Computed values

Crystal; Symmetry; Case; experimental value; Theory; Result
rhombohedral double perovskite IrLaBa2O6; -; -; -; GGA-PBEsol; calculated bandgap energy 0.0 eV
hafnium titanium germanide HfTiGe; R3m; -; -; PET-OMat-S (machine-learned potential); enthalpy of formation -0.1 eV per atom
Ca3BN3; P4/mmm; -1.2% biaxial strain in the (001) plane; -; HSE06@PBE; calculated Eg (direct) 1.631 eV
Ag-Sn compound AgSn3; P-3m1; -; -; PBE+D3(BJ); calculated bandgap energy 0.0 eV
β-sodium azide; -; +3% uniaxial strain along [0001], other dimensions held; -; DFT-LDA; "hole effective mass (harmonic mean over directions) 2.089 m_e; ΔE vs. the undeformed cell 3.935 meV per atom; uniaxial stress (tension positive) 3.453 GPa"
barium lanthanum tantalum oxide Ba2LaTaO6; R-3; -; -; HSE06@PBE; calculated bandgap energy 5.4 eV
zirconium titanium carbide ZrTiC2; P4/mmm; 1 + 1 superlattice; -; GGA-PBEsol; "phonon-limited basal-plane resistivity at 300 K 20.91 μΩ·cm; 300 K lattice-scattering resistivity along c 20.58 μΩ·cm; EPC constant λ 0.239; electron mean free path at 300 K 14.39 nm"
titanium tin carbide TiSnC2; P-4m2; -; -; GGA-PBEsol; "crystal density 5.483 g/cm^3; mean nearest-neighbour (NN) spacing 2.079 angstrom; lattice constant a 3.461 angstrom; cell parameter along the c axis 4.818 angstrom; average nearest-neighbor distance at the 4-coordinate Sn site 2.173 angstrom"
cadmium telluride (CdTe); P6_3/mmc; -; CdTe (cubic, F-43m): band gap = 1.45 eV; AM05; calculated bandgap energy 0.0 eV
hexagonal lanthanum oxide; P-3m1; -; La2O3 (Ia-3): volume = 18.62 Å³/atom (diffraction); r²SCAN; volume 16 Å^3/atom
TiZr3N4; P4/mmm; on the lattice of HfZr3N4; -; GGA-PBEsol; "mean nearest-neighbour (NN) spacing 2.211 angstrom; average nearest-neighbor distance at the 6-coordinate Ti site 2.246 angstrom"
BeCdSeTe; Pmm2; -; -; GGA-PBEsol; K0 56 GPa
Nb-Ta compound NbTa; Pm-3m; -; -; GGA-PBEsol; "crystal density 12.91 g/cm^3; mean nearest-neighbour (NN) spacing 2.839 angstrom; lattice constant a 3.278 angstrom; average nearest-neighbor distance at the 8-coordinate Ta site 2.839 angstrom"
WC-type molybdenum phosphide; -; -1.5% uniaxial strain along [11-20], other dimensions held; -; PET-OMAD-S (machine-learned potential); lowest optical-branch frequency at the BZ center (negative for an imaginary mode) 408.6 1/cm
Na-Zn compound NaZn2; Fd-3m; -; -; WC; calculated bandgap energy 0.0 eV
SbAuPdSn; P3m1; -; -; GGA-PBE; calculated bandgap energy 0.0 eV